DFT results

[PET-MAD-S 1.6 (machine-learned potential)] Sc₂GaN₃ (P-3m1, trigonal), -2.4% axial strain along [11-20] at fixed cross-section: wavenumber of the lowest-lying optical phonon at the Brillouin zone centre (negative if imaginary) = 114.0 cm⁻¹
[PBEsol] HfTaC2 (P4/mmm): density of states N(E) averaged over approximately EF ± 0.2 eV = 0.268 states/eV per atom, avg. Fermi velocity vF = 8.021 10⁵ m/s
[PBE] CoAl₂ (Fddd, orthorhombic): density of states N(E) averaged over approximately EF ± 0.4 eV = 0.621 states/eV per atom
[r²SCAN] NbSiC₂ (P3m1, trigonal) (remark: doubtful: it includes the strain energy of another functional's geometry): enthalpy of formation = -0.08 eV atom⁻¹
[PBE+D3(BJ)] CsAuF2 (R-3m), on the lattice of CsAgF2: calculated minimum vertical band gap = 0.406 eV
[vdW-DF-cx] Bi2FeAlO6 (R3) (remark: not the ground state): magnetic moment = 0.50 Bohr magnetons per atom
[PBE] NbRu (P4/mmm), at 3 GPa (remark: without LO-TO splitting): highest-frequency Γ mode without LO–TO splitting = 151 cm⁻¹
[PBE] chalcopyrite AgInSe₂: average volume per atom = 28.8 Å3/atom; vs experiment: volume 27.00 Å³/atom (diffraction)